Calculated properties

| Compound | Space group | Case | Functional | Remark | Result | experiment |
|---|---|---|---|---|---|---|
| rhombohedral AlGa2InO6 | No. 146 | -0.5% biaxial strain in the (0001) plane | DFT (PBE) | - | lattice strain perpendicular to the (0001) planes 0.356 % | - |
| tetragonal ZnSnS2 | No. 123 | - | DFT (PBEsol) | - | mean carrier speed at the Fermi energy 6.565 10⁵ m/s | - |
| YBCO (YBa2Cu3O7) | - | - | PET-MAD-S 1.6 (machine-learned potential) | - | volume 13.2 Å^3/atom | volume = 13.33 Å³/atom (diffraction) |
| rhombohedral Ga5PAs4 | No. 160 | +1% biaxial strain in the (0001) plane | DFT (PBEsol) | - | electron effective mass m* 0.02 m₀ | - |
| calcite-type GaBO3 | - | - | TPSS | doubtful: it includes the strain energy of another functional's geometry | E_f -2.17 eV/atom | - |
| CuZnO2 | Pmma | - | rVV10 | - | volume 13.3 Å^3/atom | - |
| tetragonal Zr2PbBaO6 | No. 123 | - | hybrid DFT (HSE06) | - | calculated bandgap energy 4.65 eV | - |
| tetragonal SnNiCoSi | No. 99 | -0.5% biaxial strain in the (001) plane | DFT (r2SCAN) | - | mean carrier speed at the Fermi energy 3.573 10⁵ m/s; strain energy E_s 0.469 meV atom⁻¹; mean in-plane stress (negative in compression) -0.936 GPa | - |
| monoclinic SnCdO3 | No. 12 | - | DFT (PBEsol) | - | lowest zone-center optical phonon frequency (negative if imaginary) -83.76 cm^-1 | - |
| rhombohedral TaTiO4 | No. 166 | - | DFT (PBE) | - | theoretical density 7.990 g/cc; mean nearest-neighbour (NN) spacing 2.092 angstrom; length of lattice vector a 3.559 angstrom; unit cell dimension c 16.64 angstrom; ⟨d⟩ from the Ti site to its 8 NNs 2.186 angstrom | - |
| rhombohedral AlInSb2 | No. 160 | on the lattice of GaAlSb2 | PET-MAD-S 1.6 (machine-learned potential) | without LO-TO splitting | highest optical phonon frequency at Γ 339 cm^-1 | - |
| cubic PbFe3 | No. 225 | - | DFT (PBE) | - | net spin moment 1.65 μ_B/atom | - |
| tetragonal Ti2BiNaO6 | No. 99 | at 4 GPa | DFT-LDA | doubtful | orientationally averaged effective hole mass (harmonic average) 1.519 m₀ | - |
| orthorhombic TiGeO4 | No. 65 | - | DFT (PBEsol) | - | lowest zone-center optical phonon frequency (negative if imaginary) 110.8 cm^-1 | - |
| tetragonal SI2 | No. 136 | on the lattice of SeI2 | rSCAN | - | orientationally averaged effective hole mass (harmonic average) 2.078 m₀ | - |
| Fe7O8 | R-3m | - | DFT-LDA | - | density of electronic states g(E) within roughly 0.4 eV on either side of the Fermi level 0.814 states/eV per atom; spin polarisation near the Fermi level -11.63 %; maximum site-projected spin moment 3.349 μB | - |
| WTaS4 | - | 2D form | DFT (PBEsol) | - | lowest zone-center optical phonon frequency (negative if imaginary) 114.0 cm^-1 | - |
| cubic InIrLi2 | No. 216 | - | rev-vdW-DF2 | - | calculated bandgap energy 0.00 eV | - |
| rhombohedral Ga2PSb | No. 160 | at 2 GPa | DFT (r2SCAN) | doubtful | density of electronic states g(E) within roughly 0.2 eV on either side of the Fermi level 0.016 states/eV per atom | - |
| hexagonal GaInS2 | No. 187 | +2.25% biaxial strain in the (0001) plane, other dimensions held | HSE06@PBE | - | calculated minimum vertical band gap 1.422 eV | - |
| Fe9CoPtPd | Pm | - | PET-OMat-S (machine-learned potential) | - | volume 12.6 Å^3/atom | - |
| tetragonal Ni2BaAs2 | - | - | DFT (PBEsol) | - | volume 19.3 Å^3/atom | - |
| cubic TiHfSrBaO6 | No. 216 | -2.25% biaxial strain in the (001) plane | DFT (PBEsol) | - | lowest zone-center optical phonon frequency (negative if imaginary) -129.7 cm^-1; mean electronic dielectric constant ε_∞ 5.365; zero-frequency electronic refractive index (directional average) 2.316; birefringence (n_e − n_o) -0.027 | - |
| SnCuO2 | Pm | - | PBE+D3(BJ) | - | ⟨d⟩ from the Cu site to its 3 NNs 2.096 angstrom | - |
| hcp Mg | - | - | DFT (PBEsol) | - | transverse elastic wave velocity in the polycrystal 3.357 km/s; θ_D^el 394.2 K | transverse speed of sound = 3.05 km/s (polycrystal, 295 K), Debye temperature = 400 K (compiled low-temperature limit) |
| tetragonal Ni2Mn6CN | No. 123 | - | revPBE | doubtful: it includes the strain energy of another functional's geometry | E_f -0.12 eV/atom | - |
| trigonal Co2Fe | No. 164 | - | rVV10 | - | density of electronic states g(E) within roughly 0.2 eV on either side of the Fermi level 1.040 states/eV per atom; mean carrier speed at the Fermi energy 2.985 10⁵ m/s; spin polarisation near the Fermi level -58.57 %; maximum site-projected spin moment 2.416 μB | - |
| hexagonal TiN | No. 194 | - | DFT (PBE) | - | E_f -1.57 eV/atom | TiN (rock-salt (B1), Fm-3m): formation enthalpy = -1.75 eV/atom (293 K) |
| anti-K2NiF4-type Ca4As2O | - | +2% uniaxial strain along [001] | DFT (PBE) | - | calculated minimum vertical band gap 1.403 eV | - |
| rhombohedral Al2Ga2InP5 | No. 160 | -3% biaxial strain in the (11-20) plane | DFT (PBEsol) | - | lattice strain perpendicular to the (11-20) planes 2.165 % | - |
| orthorhombic InPt2P | No. 31 | +2% uniaxial strain along [001], other dimensions held | DFT-LDA | - | density of electronic states g(E) within roughly 0.2 eV on either side of the Fermi level 0.306 states/eV per atom | - |
| hexagonal W3TaS8 | No. 187 | - | PBE+D3(BJ) | - | calculated bandgap energy 0.00 eV | - |